At the r2SCAN level, CsKTl2Pb2 (#99) (remark: doubtful) shows a density of states within about 0.2 eV of the Fermi energy of 0.313 states/eV per atom. According to r2SCAN+SOC, L12 FePt3 (#221) (-1.5% [110] uniaxial strain) (remark: not the ground state) has a density of states within about 0.2 eV of the Fermi energy of 0.753 states/eV per atom, a maximum local spin moment of 3.494 Bohr magnetons and a max. abs. orbital moment on a single atom of 0.074 Bohr magnetons. As measured, unstrained FePt3 (Pm-3m) has an ordered moment of 3.3 μB (for Fe, neutron diffraction). At the r2SCAN level, Cu2Al3 (#139) shows a density of states within about 0.2 eV of the Fermi energy of 0.329 states/eV per atom, an unscreened plasma energy averaged over polarisation directions of 8.456 eV, a free-carrier plasma energy in the ab plane of 8.600 eV, an intraband plasma frequency ω_p (E ∥ c) of 8.159 eV, a product of resistivity and electron mean free path, averaged over directions of 7.728 10⁻¹⁶ Ω m² and a resistivity–mean free path product in the basal plane of 7.561 10⁻¹⁶ Ω m². At the r2SCAN level, ScLaPt2Al2 (#164) shows a density of states within about 0.2 eV of the Fermi energy of 0.694 states/eV per atom. According to WC, Rh2Sb (#225) has a density of states within about 0.2 eV of the Fermi energy of 0.418 states/eV per atom and an average electron speed at the Fermi level of 7.073 10⁵ m/s. According to PBEsol, Sr2Pd2Ag (#71) has a density of states within about 0.2 eV of the Fermi energy of 0.336 states/eV per atom, a G_H of 24.35 GPa, a VRH Young's modulus of 64.67 GPa, a Poisson's ratio from the Hill-averaged bulk and shear moduli of 0.328, a polycrystalline longitudinal elastic wave velocity v_l of 3.691 km/s and a v_t (polycrystal) of 1.868 km/s. At the LDA (VWN) level, Rh3PtAl4 (Pmmm) shows a density of states within about 0.2 eV of the Fermi energy of 0.264 states/eV per atom. According to r2SCAN, ScTiB4 (#191) has a density of states within about 0.2 eV of the Fermi energy of 0.245 states/eV per atom, an unscreened plasma energy averaged over polarisation directions of 5.345 eV, a free-carrier plasma energy in the ab plane of 5.437 eV, an intraband plasma frequency ω_p (E ∥ c) of 5.155 eV, a product of resistivity and electron mean free path, averaged over directions of 11.21 10⁻¹⁶ Ω m² and a resistivity–mean free path product in the basal plane of 10.72 10⁻¹⁶ Ω m². According to PBEsol, VW3 (#71) has a density of states within about 0.2 eV of the Fermi energy of 0.395 states/eV per atom, an average electron speed at the Fermi level of 7.261 10⁵ m/s, a G_H of 131.2 GPa, a VRH Young's modulus of 342.5 GPa, an unscreened plasma energy averaged over polarisation directions of 6.783 eV and a product of resistivity and electron mean free path, averaged over directions of 9.302 10⁻¹⁶ Ω m². According to WC, Mo2Si (I4/mcm) has a density of states within about 0.2 eV of the Fermi energy of 0.776 states/eV per atom. At the mBEEF level, Ca2La2Ir (#123) shows a density of states within about 0.2 eV of the Fermi energy of 0.820 states/eV per atom. According to PBEsol, delafossite PdCoO2 (R-3m) (at 5 GPa) has a density of states within about 0.2 eV of the Fermi energy of 0.149 states/eV per atom, an unscreened plasma energy averaged over polarisation directions of 3.675 eV, a free-carrier plasma energy in the ab plane of 4.496 eV, a product of resistivity and electron mean free path, averaged over directions of 22.30 10⁻¹⁶ Ω m², a resistivity–mean free path product in the basal plane of 14.91 10⁻¹⁶ Ω m² and an average electron speed at the Fermi level of 5.531 10⁵ m/s. As measured, PdCoO2 (R-3m) has a plasma energy of 4.13 eV (in the basal plane, at 295 K, from the optical conductivity, on a single crystal). As measured, PdCoO2 (R-3m) at ambient pressure has a plasma energy of 4.09 eV (single crystal, in the basal plane, Drude fit to the optical conductivity). According to r2SCAN, Y2PdAg (#38) has a density of states within about 0.2 eV of the Fermi energy of 0.604 states/eV per atom and an average electron speed at the Fermi level of 4.477 10⁵ m/s. According to PBEsol, Ga3AlBSb5 (#160) has a density of states within about 0.2 eV of the Fermi energy of 0.036 states/eV per atom. According to rev-vdW-DF2, MoAl2 (P4/mmm) has a density of states within about 0.2 eV of the Fermi energy of 0.499 states/eV per atom and an average electron speed at the Fermi level of 4.185 10⁵ m/s. At the r2SCAN level, Al5N2PAs2 (R3m) shows a density of states within about 0.2 eV of the Fermi energy of 0.036 states/eV per atom. At the HSE06 level, NbIrCo (#194) shows a density of states within about 0.2 eV of the Fermi energy of 0.520 states/eV per atom. According to LDA, SnSi7 (#156) has a density of states within about 0.2 eV of the Fermi energy of 0.113 states/eV per atom. According to r2SCAN, Gd3ScO (#221) (remark: not the ground state) has a density of states within about 0.2 eV of the Fermi energy of 0.824 states/eV per atom, a spin polarisation in the vicinity of the Fermi level of 14.64 % and a maximum local spin moment of 7.254 Bohr magnetons. At the TM level, HfZr3O (#221) shows a density of states within about 0.2 eV of the Fermi energy of 0.743 states/eV per atom. According to v2-sregTM, HfPtSSe3 (#156) (at 6 GPa) has a density of states within about 0.2 eV of the Fermi energy of 0.143 states/eV per atom. According to WC, NiIn2 (Fm-3m) (+2% biaxial strain in the (001) plane) has a density of states within about 0.2 eV of the Fermi energy of 0.465 states/eV per atom, an average electron speed at the Fermi level of 9.190 10⁵ m/s, a strain energy E_s of 7.987 meV/atom and a mean in-plane stress σ_∥ (positive = tensile) of 3.175 GPa. At the WC level, Heusler TaCo2Ga (biaxially strained by -1.2% in the (001) plane) shows a density of states within about 0.2 eV of the Fermi energy of 0.422 states/eV per atom, an average electron speed at the Fermi level of 2.890 10⁵ m/s, a spin polarisation in the vicinity of the Fermi level of 13.66 % and a maximum local spin moment of 0.983 Bohr magnetons. According to r2SCAN+rVV10, TiSeTe (#164) (lattice fixed to that of HfSeTe) (remark: doubtful) has a density of states within about 0.2 eV of the Fermi energy of 0.444 states/eV per atom.